DFT results

At the HSE06@PBE level, a (111) slab of sodium monosulfide (Na2S) (~11 Å thick, outermost Na replaced by K) shows a calculated energy band gap of 2.23 eV.
In the lab, In (I4/mmm) shows a mean surface energy of 0.674 J/m² (high temperature, near melting point). According to PET-OMat-S (machine-learned potential), a (101) slab of tetragonal indium metal (In) (I4/mmm) (11.1 Å thick layer) has an E_surf of 0.25 J m⁻².
At the DFT-PBEsol level, the neutral V_{Ni} defect in cubic Be4NiSi (F-43m) (24 atoms per supercell) shows a mean outward NN displacement Δr around the defect of 0.003 Å and a maximum host-atom displacement Δr_max of 0.023 Å.
At the DFT-PBE level, a (110) slab of tetragonal CoNi4Al5 (P4/m) (4.6 Å thick layer) shows a net magnetization of 0.02 μ_B/atom.
Experimentally, GaTe (C2/m) has a band gap of 1.67 eV (nanostructure, 4 layers, room-temperature photoluminescence peak). At the HSE06@PBE level, a free-standing 2D crystal of rhombohedral gallium monotelluride (GaTe) (R3m) (4L) shows a calculated energy band gap of 0.86 eV.
At the optB88-vdW level, the (010) surface of HfTiO4 (Pc) (10.5 Å film) (remark: doubtful: it includes the strain energy of another functional's geometry) shows an E_surf of 0.95 J m⁻².
According to DFT-PBEsol, the (001) surface of ZrGeO4 (I41/a) (10.5 Å film) has a VBM depth below vacuum of 7.53 eV.
According to PBE+D3(BJ), triclinic manganese disulphide (MnS2) (P-1) (remark: doubtful: the gap is so narrow that the bands may be inverted) has a hole effective mass (harmonic mean over directions) of 1.083 m_0.
At the revPBE level, a (100) slab of tetragonal SrSnP (P4/nmm) (10.8 Å thick layer) shows a DOS within ~0.2 eV of EF of 0.354 states/eV per atom.
According to DFT-PBEsol, a neutral N vacancy in ZrTiN2 (R-3m) (28-atom cell) has a DOS within ~0.4 eV of EF of 0.392 states/eV per atom.
Experimentally, GaAl2N3 (alloy, P63mc) has a band gap of 4.87 eV (film, optical transmittance and reflectance). According to DFT (LDA), monoclinic GaAl2N3 (Pm) has a calculated energy band gap of 3.05 eV.
According to DFT-r2SCAN, a (010) slab of orthorhombic InSn (Cmme) (4.6 Å thick layer) has a DOS within ~0.2 eV of EF of 0.619 states/eV per atom.